Simulation summary

[r2SCAN] AlBiS (Cmc21), -1% biaxial strain in the (001) plane: volume per atom = 27 A^3/atom
[LDA] InGaNAs (Pm, #6): volume per atom = 18 A^3/atom
[PBEsol] BaIr2Tl5 (Immm, #71), pressure: 1.5 GPa: volume per atom = 25 A^3/atom
[r2SCAN] Al3AuO6 (P-1, #2), pressure: 6 GPa: volume per atom = 10 A^3/atom
[r2SCAN] Hf2Ir (I4/mcm, #140): volume per atom = 20 A^3/atom
[SevenNet-l3i5 (machine-learned potential)] MgZr2Pt9 (P4/mmm): volume per atom = 16 A^3/atom
[PBEsol] ZrTiPd2Si2 (P-4m2, #115): volume per atom = 17 A^3/atom
[PBEsol] Ba2ZrBiO6 (P2_1/c, #14): volume per atom = 16 A^3/atom
[r2SCAN] Zn4S2SeTe (C2, #5): volume per atom = 22 A^3/atom
[r2SCAN] SrNiO3 (P63mc), -2.25% biaxial strain in the (11-20) plane: volume per atom = 12 A^3/atom
[PBEsol] Sr4Zr3HfO12 (P4/mmm, #123), pressure: 2 GPa: volume per atom = 14 A^3/atom
[PBEsol] CaAg2GeSSe3 (P1): volume per atom = 23 A^3/atom
[r2SCAN] chalcopyrite AgAlSe2, +1% [001] uniaxial strain: volume per atom = 25 A^3/atom [expt.: unstrained AgAlSe2 (I-42d): volume = 23.83 Å³/atom (diffraction)]
[r2SCAN] Y4HfRh5 (P4/mmm, #123), +1.5% [001] uniaxial strain: volume per atom = 20 A^3/atom
[r2SCAN] Ag3AsS4 (Pmn2_1, #31), +2% equibiaxial strain in (100): volume per atom = 23 A^3/atom [expt.: unstrained Ag3AsS4 (Pmn21): volume = 22.33 Å³/atom (diffraction)]
[r2SCAN] CrAs2 (Pnn2, #34), pressure: 2.5 GPa: volume per atom = 17 A^3/atom